Calculated properties

Crystal  Space group  Case  Functional  Remark  Result  measured
NbPS  Immm  +0.5% uniaxial strain along [100]  MACE-MPA-0 (machine-learned potential)  -  ΔE vs. the undeformed cell 0.167 meV/atom; uniaxial stress σ (positive in tension) 0.666 GPa  -
SiP  -  sheet  PBEsol  -  nearest-neighbor distance averaged over all atoms 2.268 Å; thickness excluding van der Waals radii 4.751 Å; lattice parameter a 3.509 Å; unit-cell edge length b 20.34 Å; ⟨d⟩ from the Si site to its 4 NNs 2.292 Å  -
orthorhombic potassium niobate  -  started as Pm  r2SCAN  doubtful: it includes the strain energy of another functional's geometry  heat of formation -2.80 eV/atom  formation enthalpy = -1336 kJ/mol, or -2.769 eV/atom (orthorhombic perovskite, powder, 298 K, oxide melt solution calorimetry with thermochemical cycle)
tetragonal calcium peroxide  -  -  PBE+D3(BJ)  -  lowest optical phonon frequency at Γ (imaginary shown as negative) -79.15 cm⁻¹  -
GaGeS<sub>4</sub>Sb  I-4m2  -  PBE  -  heat of formation -0.22 eV/atom  -
HfLi<sub>2</sub>O<sub>6</sub>W  R3  +3.6% uniaxial strain along [0001]  HSE06@PBE  -  calculated E<sub>g</sub> (direct) 4.817 eV  -
TiRuPt2Si8  Cmmm  at 12 GPa  r2SCAN  -  density of states within about 0.4 eV of the Fermi energy 0.304 states/eV per atom  -
Cd<sub>3</sub>SSe<sub>5</sub>Zn<sub>3</sub>  P3m1  -  PBE  -  hole eff. mass (directional harmonic avg.) 0.282 m₀  -
Mo<sub>4</sub>W<sub>3</sub>  R3m  +0.75% uniaxial strain along [0001]  PBEsol  -  lattice parameter a 4.430 Å; cell parameter along the c axis 19.21 Å; D<sub>calc</sub> 14.27 g cm⁻³; nearest-neighbor distance averaged over all atoms 2.716 Å; smallest first-neighbour distance of tungsten 2.716 Å; maximum first-shell bond length around tungsten 2.745 Å  -
molybdenum disulfide  -  atomically thin sheet  revPBE  -  EA 4.25 eV  -
Ga<sub>5</sub>InP<sub>3</sub>Sb<sub>3</sub>  Cm  -  PBEsol  -  heat of formation -0.17 eV/atom  -
wurtzite aluminum nitride  P6<sub>3</sub>mc  +1.2% shear strain between [0001] and [11-20]  GW (G0W0 from PBE)  -  calculated E<sub>g</sub> (direct) 5.862 eV  unstrained AlN (2H, P63mc): band gap = 6.2 eV (300 K)